Computed values

Crystal  Symmetry  Case  Method  Remark  Result  measured
AlBaPb  No. 187  -  r2SCAN meta-GGA  without LO-TO splitting  top zone-centre optical mode 278 cm⁻¹  -
FePtPdNi  Pmm2  -  MACE-MPA-0 (machine-learned potential)  -  mean atomic volume 13.8 Å^3/atom  -
Cs2Cd2Sb2SeS5  Cm  -  HSE06@PBE  -  calculated lowest direct band-gap energy E_dir 2.032 eV  -
strontium dialuminate (SrAl4O7)  No. 15  -3.6% uniaxial strain along [100]  GGA-PBEsol  -  unit cell dimension a 12.62 Å; lattice parameter b 9.135 Å; c lattice constant 5.578 Å; crystallographic density Dx 3.296 g/cm3; mean nearest-neighbour (NN) spacing 1.810 Å; shortest bond length from O to its first coordination sphere 1.731 Å  SrAl4O7 (C2/c): a = 13.039, b = 9.011, c = 5.536 Å (crystal structure refinement, on the paper's own axes); SrAl4O7 (β, orthorhombic, Cmme): density 4.84 g/cm³ (single crystal, X-ray density, phase prepared at high pressure)
CoNiSi  Pnma  -  GGA-PBE  -  unit cell dimension a 5.001 Å; lattice parameter b 3.675 Å; c lattice constant 7.052 Å  a = 4.964 Å (powder, Guinier X-ray diffraction, on the paper's own axes)
Pb3PtSe3Te  No. 123  -  PET-MAD-S 1.6 (machine-learned potential)  -  arithmetic mean of the Voigt and Reuss shear moduli 26.02 GPa; modulus of elasticity (Hill average) 66.99 GPa; elastic constant C11 121.6 GPa; elastic constant C12 14.53 GPa; elastic constant C13 13.62 GPa; elastic constant C33 147.7 GPa  -
titanium disulphide (TiS2)  No. 164  +1% biaxial strain in the (0001) plane  DFT-LDA  -  mean atomic volume 17.7 Å^3/atom  unstrained TiS2 (P-3m1): volume 19.14 Å³/atom (diffraction)
K2NbO6Ta  No. 6  +4.5% uniaxial strain along [001], other dimensions held  GGA-PBEsol  -  mean nearest-neighbour (NN) spacing 2.092 Å; shortest bond length from O to its first coordination sphere 1.858 Å; largest O–ligand distance in the first coordination shell 2.322 Å  -